Calculated properties

1. HgZnS2 (P63mc): PBEsol hole mass (harmonic mean over directions) 0.163 m_e, shear modulus (Hill average) 22.23 GPa, Young's modulus (Hill average) 60.04 GPa, elastic constant C11 91.60 GPa, elastic constant C12 51.56 GPa
2. cubic rhenium trioxide, +1% isotropic strain within the (110) plane: PBEsol (remark: doubtful) density of states within about 0.2 eV of the Fermi level 0.225 states/eV per atom
3. Mg3S2Te (#156): PBE hole mass (harmonic mean over directions) 0.459 m_e
4. PdNi3Ge2Si2 (#6), +0.75% isotropic strain within the (010) plane: PBE density of states within about 0.2 eV of the Fermi level 0.309 states/eV per atom, energy relative to the unstrained cell 0.793 meV/atom, mean in-plane stress, positive in tension 0.859 GPa
5. TiMoN2 (P3m1): r²SCAN (remark: doubtful: it includes the strain energy of another functional's geometry) energy relative to the P-6m2 order with 12% unlike pairs -1.446 meV/atom
6. α-titanium: TPSS resistivity times mean free path, ρλ (in the basal plane) 12.73 10⁻¹⁶ Ω m², resistivity times mean free path, ρλ (along c) 9.558 10⁻¹⁶ Ω m²
7. Sc5AlN6 (#157): LDA (remark: doubtful: it includes the strain energy of another functional's geometry) energy of formation -2.02 eV/atom
8. HfTiC2 (#187): PBEsol density of states within about 0.2 eV of the Fermi level 0.129 states/eV per atom
9. Li2CoCl4 (#65), ε_[010] = +0.5%, uniaxial: r²SCANh largest spin moment on one atom 2.665 μB; vs lab value: unstrained Li2CoCl4 (Cmmm): ordered moment = 2.1 μB (for Co, 1.5 K, zero-field neutron powder diffraction)
10. HfZr3 (#194), -0.8% isotropic strain within the (0001) plane: PBEsol strain normal to the (0001) plane 0.641 %
11. Hf3Se4Te2 (#164), in the unit cell of Pt3Se4Te2: PBE (remark: doubtful) density of states within about 0.2 eV of the Fermi level 0.186 states/eV per atom
12. Cd2SSe (#31): PBEsol density 5.268 g/cm³, mean distance to the nearest neighbour 2.552 Å
13. Li2O (lithium oxide) (#224): PBEsol (remark: doubtful: the cell is unstable against strain in DFT) elastic constant C11 46.93 GPa, elastic constant C12 56.12 GPa, elastic constant C44 32.35 GPa
14. Mo2FeB2 (P4/mbm), +2% uniaxial strain along [100]: SevenNet-0 (machine-learned potential) energy relative to the unstrained cell 2.267 meV/atom, uniaxial stress, positive in tension 3.402 GPa
15. WMo2VS8 (Imm2), +1.5% shear strain between [001] and [010]: r²SCAN+D3(BJ) density of states within about 0.4 eV of the Fermi level 0.216 states/eV per atom, energy relative to the unstrained cell 0.186 meV/atom, shear stress 0.225 GPa
16. GaInAl2N4 (#123), P = 8 GPa: HSE06@PBE calculated band gap 2.61 eV